Calculated properties

According to rev-vdW-DF2, ReSSe (space group P-6m2, No. 187) has a bulk modulus of 42 GPa. According to GFN1-xTB (tight binding), hexagonal-diamond Ge (space group P6_3/mmc, No. 194) has a bulk modulus of 70 GPa. Measurements on Ge (Fd-3m) find a bulk modulus of 77 GPa (experimental reference value). At the GFN1-xTB (tight binding) level, AuCu5Br6 (space group P3m1, No. 156) shows a bulk modulus of 47 GPa. According to DFT (PBEsol), Ga3As2Sb (space group P3m1, No. 156) (constrained to the In3As2Sb lattice) has a bulk modulus of 19 GPa. According to PET-OMat-S (machine-learned potential), Ta2W3CN4 (space group Amm2, No. 38) has a bulk modulus of 352 GPa. At the SevenNet-0 (machine-learned potential) level, Hf2Ru2AsP (space group P-6, No. 174) shows a bulk modulus of 200 GPa. According to CHGNet 0.3.0 (machine-learned potential), MnNi2O3 (space group P-3m1, No. 164) has a bulk modulus of 100 GPa. According to SevenNet-l3i5 (machine-learned potential), CuBiO2 (space group P4mm) has a bulk modulus of 49 GPa. According to PET-OMat-S+D3(BJ) (machine-learned potential), Zr3Si3N8 (space group R-3m, No. 166) has a bulk modulus of 219 GPa. According to DFT-LDA, ordered Hg0.5Zn0.5Se (space group P3m1, No. 156) has a bulk modulus of 62 GPa. According to MACE-MPA-0 (machine-learned potential), Li2BiNbO6 (space group R-3) has a bulk modulus of 119 GPa. At the MACE-MPA-0 (machine-learned potential) level, BaPbRu2O6 (space group P4/mmm, No. 123) shows a bulk modulus of 164 GPa. At the DFT (PBEsol) level, wurtzite GaAs (space group P63mc) shows a bulk modulus of 70 GPa. As measured, GaAs (F-43m) has a bulk modulus of 75.4 GPa (single crystal, 298 K, from single-crystal elastic constants). At the MACE-MPA-0+D3(BJ) (machine-learned potential) level, ordered Mg0.5Zn0.5Cl2 (space group C2/m, No. 12) shows a bulk modulus of 30 GPa. According to DFT (PBE), Sn (space group Fd-3m, No. 227) (under 8 GPa) has a bulk modulus of 68 GPa. Measurements on Sn (α (diamond cubic), Fd-3m) at ambient pressure find a bulk modulus of 42.6 GPa. At the EAM (force field) level, 4H-Au shows a bulk modulus of 166 GPa. Experiment gives Au (Fm-3m) a bulk modulus of 165 GPa. At the PET-OMAD-S (machine-learned potential) level, NbWAl10 (space group R-3, No. 148) shows a bulk modulus of 118 GPa. According to DFT (PBE), YInN2 (space group P4/mmm, No. 123) has a bulk modulus of 151 GPa. At the GFN1-xTB (tight binding) level, Ga2Al2SbAs3 (space group R3m) shows a bulk modulus of 60 GPa. At the DFT (PBEsol) level, K3Ta2NbO9 (space group P4/mmm, No. 123) shows a bulk modulus of 199 GPa. According to PET-OMat-S (machine-learned potential), CdHgZnSe3 (space group C2221) has a bulk modulus of 47 GPa. According to DFT-LDA, MnCo (space group Pm-3m, No. 221) has a bulk modulus of 247 GPa. According to PBE+D3, GaSb (space group P6_3mc, No. 186) (constrained to the InSb lattice) has a bulk modulus of 18 GPa. In experiments on unstrained GaSb (F-43m), the bulk modulus is 57 GPa. At the PET-OMat-S (machine-learned potential) level, MnNbP2 (space group P-3m1, No. 164) shows a bulk modulus of 139 GPa.